Computed values

HSE06+D3(BJ) gives AlAsB₂Sb₂ [P3m1, trigonal] a calculated min. direct gap of 2.033 eV.
In the lab, bulk GaInS3 (P61) shows a band gap of 2.73 eV (imaging spectroscopic ellipsometry). HSE06@PBE predicts that GaInS₃(10-10) [R32, rhombohedral] (5.5 Å thick film) has a calculated min. direct gap of 3.028 eV.
HSE06@PBE gives Br₃CsPb(100) [I4/mcm, tetragonal] (8.3 Å thick film) a calculated min. direct gap of 3.378 eV.
Measurements on Cu2O (Pn-3m) find a band gap of 2.1 eV (cuprite). PBE+D3(BJ) gives cuprite (Cu₂O) a calculated min. direct gap of 0.557 eV.
Measurements on Zr0.5Ti0.5O2 (alloy, Pbcn) find a band gap of 3.65 eV (diffuse reflectance at room temperature). LDA predicts that ordered Zr₀.₅Ti₀.₅O₂ [Pc, monoclinic] has a calculated min. direct gap of 2.851 eV.
PBE+D3(BJ) gives a two-dimensional crystal of SbScSe₂Te [R3m, rhombohedral] (number of layers: 1) a calculated min. direct gap of 1.353 eV.
HSE06@PBE gives MoS₃TeW [Pmn2₁, orthorhombic] a calculated min. direct gap of 1.678 eV.
Experiment gives bulk GeMgO3 (Pbca) an optical gap of 5.68 eV (polycrystal, 295 K, diffuse reflectance). HSE06@PBE predicts that perovskite GeMgO₃(100) [Pnma, orthorhombic] (7.7 Å thick film) has a calculated min. direct gap of 3.682 eV.
BLYP gives the (11-20) surface of Pb4SnS2Te3 [R-3m] (8.8 Å film) a calculated min. direct gap of 1.182 eV.
LDA predicts that ordered Sc₀.₅Ga₀.₅N [P3m1, trigonal] has a calculated min. direct gap of 2.301 eV.
When bulk AlAs (zincblende, F-43m) is measured, the smallest direct gap is 3.14 eV (300 K, transmission). PBE predicts that WZ AlAs(10-10) (10.4 Å thick film) has a calculated min. direct gap of 1.674 eV.
PBEsol predicts that N₂OSiTi(010) [Cc, monoclinic] (8.7 Å thick film) has a calculated min. direct gap of 1.776 eV.